Computed values

| Compound | Space group | experimental value | Functional | Result |
|---|---|---|---|---|
| Mg1 O4 Ti2 | Imma, orthorhombic | - | r2SCAN+U | hole mass (along c) 3.4 m_e; hole mass (along a) 5.0 m_e; hole mass (along b) 6.1 m_e |
| Nb2 O5 | P1, triclinic | Nb2 O5 (P2/m): shear modulus 58.5 GPa (polycrystal, 295 K, sonic resonance), Poisson's ratio 0.32 (polycrystal, 295 K, sonic resonance); Nb2 O5 (phase not stated): Young's modulus 180 GPa (298 K), density 4.47 g/cm³ (given as specific gravity) | r²SCAN | shear modulus 65.9 GPa; Young's modulus 174 GPa; Poisson ratio 0.32; density 4.46 g/cm³; hydrostatic bulk modulus 157 GPa; universal anisotropy index 1.0 |
| Bi2 Cs1 O5 Rb3 | Cm, monoclinic | - | r2SCAN shifted to the HSE06 gap | refractive index at long wavelengths 1.82; electronic permittivity 3.31; refractive index at 589 nm 1.88; birefringence at long wavelengths 0.073; birefringence at 589 nm 0.084; Abbe number 20 |
| Al1 Mo2 | P-3m1, trigonal | - | r²SCAN | interband ε2 (3 eV) 23; interband ε2 (5 eV) 13 |